DFT results

crystal  space group  system  theory  remark  calculated band-gap energy [eV]  lab value
NbBiCl  R3m  -  PBE+D3(BJ)  -  0.00  -
Hf₃ZrSe₇Te  -  two-dimensional (2D) nanosheet, under an in-plane biaxial strain of +1.2%  GGA-PBEsol  doubtful: the gap is so narrow that the bands may be crossed or inverted  0.07  -
Ti₂NbCo₈Cu  Pmm2  under biaxial strain of -2% in the (001) plane  MS2  -  0.00  -
Ba₂SnTiO₆  Amm2  -  r²SCAN  -  2.65  -
Hf₂Ge  I4/mcm  under biaxial strain of -1.5% in the (100) plane  r²SCAN  -  0.00  unstrained Hf2Ge (I4/mcm): band gap 0 eV (metallic, no gap)
KNaTa2O6  P4/mmm  +2.4% biaxial strain in the (110) plane, other dimensions held  PBE0@PBE  -  4.47  -
SnSi₃CGe₃  Cm  -  HSE  -  0.00  -
HfSiC₂  P6₃mc  -  HSE06@PBE  -  1.88  -
InAl3As4  Pm  -  GLLB-SC  -  2.11  -
SnSiO₄  Cmmm  in the SnGeO₄ lattice  GLLB-SC  -  3.32  -
In₃GaTe₄  -  two-dimensional (2D) nanosheet  GGA-PBEsol  -  1.46  -
Rb₂MnSe₂  Ibam  [010]–[100] shear strain: +1.8%  GGA-PBE  -  1.11  -
In₂Ga₃As₅  R3m  in the In₂Ga₃P₅ lattice  GGA-PBEsol  -  0.30  Ga0.6In0.4As (alloy, F-43m): band gap 0.9 eV (polycrystal, direct, n-type, extrapolated to 0 K, optical absorption)
Mg₂Zn₂Se₃Te  Cm  in the Mg₂Cd₂Se₃Te lattice  GGA-PBE  -  1.06  -
GeBi₄Te₇  P-3m1  -  HSE06@PBE  -  0.64  band gap 0.21 eV (powder, temperature dependence of resistivity in the intrinsic region)
ScInO₃  R3c  +2% biaxial strain parallel to (0001), zero out-of-plane strain  DFT-LDA  -  2.57  -
Tl₂O  -  two-dimensional (2D) nanosheet, under an in-plane biaxial strain of +1.5%  HSE06@PBE  -  1.58  -
SnGeSi₂O₈  C2  uniaxially strained by +2% along [100]  HSE06@PBE  -  5.12  -
Mg₂ZnO₃  P-6m2  under biaxial strain of -1% in the (0001) plane  HSE06@PBE  -  3.80  -
AgCuHg  Imma  -  GGA-PBEsol  -  0.00  -
Ca₂Br₃Cl  Pm  uniaxially strained by -1.2% along [001]  revTPSS  -  4.86  -
Li₃AsTe₄  I-42m  in the Li₃PTe₄ lattice  HSE06@PBE  -  1.00  -
Al₂AsSb  Pmm2  -  LDA+SOC  -  0.00  -
Au₃TaSe₃S  R3m  -  SCAN  -  0.36  -
Na₂CoGaO₄  C2/m  ε = +2.4% along [010], all other strain components zero  GGA-PBEsol  doubtful  1.01  -
La3Sc  Imm2  +2.4% uniaxial strain along [010], other dimensions held  r²SCAN  -  0.00  -
TaRuN₂  P-6  -  optB88-vdW  -  0.00  -
orthorhombic perovskite BaTiO₃  -  -  GW (G₀W₀@PBE)  -  4.05  BaTiO3 (perovskite, P4mm): band gap 3.3 eV (approximate)
ScSb  P6₃/mmc  -  HSE  -  0.00  -
BaSrIrO₄  I4mm  uniaxially strained by -4.5% along [100]  DFT-LDA  -  0.00  -
YNi₂B₂C  I4/mmm  under biaxial strain of +2% in the (001) plane  GGA-PBE  -  0.00  unstrained YNi2B2C (I4/mmm): band gap 0 eV (a metal, no gap)
W₂Mo₂Se₇Te  P3m1  -4.5% biaxial strain parallel to (0001), zero out-of-plane strain  WC  -  0.31  -